Calculated properties

cubic antiperovskite CMgNi3 by WC -> density of states N(E) averaged over approximately E_F ± 0.2 eV 0.880 states/eV per atom
TaCrN2 (tantalum chromium nitride) (space group P-6m2, no. 187) by PBE (remark: not the ground state) -> total magnetic moment per atom 0.20 μ_B/atom
Hg2CrGe2 (mercury chromium germanide) (space group Imm2, no. 44) by PET-OMat-S (machine-learned potential) -> lowest ω_opt(Γ) (< 0 if imaginary) 22.35 1/cm
Hf2TiSe6 (hafnium titanium selenide), two-dimensional structure, ε = +2% along the shortest lattice translation, zero transverse strain by PBEsol -> E_vac − E_F 5.31 eV
VWN2 (space group R-3m), at 20 GPa by PBEsol (remark: doubtful) -> average volume per atom 8.9 Å³/atom
intermetallic Mn5Sn3 (space group P6_3/mcm, no. 193) by PBE -> crystallographic density D_x 7.747 g/cm³, mean distance to the closest neighbouring atom 2.645 Å, length of lattice vector a 7.719 Å, c lattice constant 5.240 Å, ⟨d⟩ from the Sn site to its 11 NNs 2.822 Å
SrCl2 (strontium chloride) (space group Pnnm, no. 58) by r2SCAN (remark: without LO-TO splitting) -> highest optical phonon frequency at Γ 231 1/cm
ScN (scandium nitride) (space group Fm-3m, no. 225) by LDA -> incompressibility 229 GPa; vs experiment: bulk modulus 221 GPa (powder, synchrotron XRD in a diamond anvil cell to 53.9 GPa)
KNaH2Te2 (space group Pm), +3.6% uniaxial strain along [010] by PET-MAD-S 1.6 (machine-learned potential) -> average volume per atom 27.7 Å³/atom
double perovskite Ba2MoO6Zn, at p = 4 GPa by PBEsol -> average volume per atom 12.7 Å³/atom
Ti5Ge3 (titanium germanide) (space group P6_3/mcm, no. 193), uniaxial strain ε = -3% along [1-100] by PBEsol -> density of states N(E) averaged over approximately E_F ± 0.4 eV 0.734 states/eV per atom, E_strained − E_unstrained 10.01 meV atom⁻¹, stress along the uniaxial loading direction (positive for tension) -6.913 GPa
PbO (lead oxide), two-dimensional structure by PW91 -> ionisation energy 4.84 eV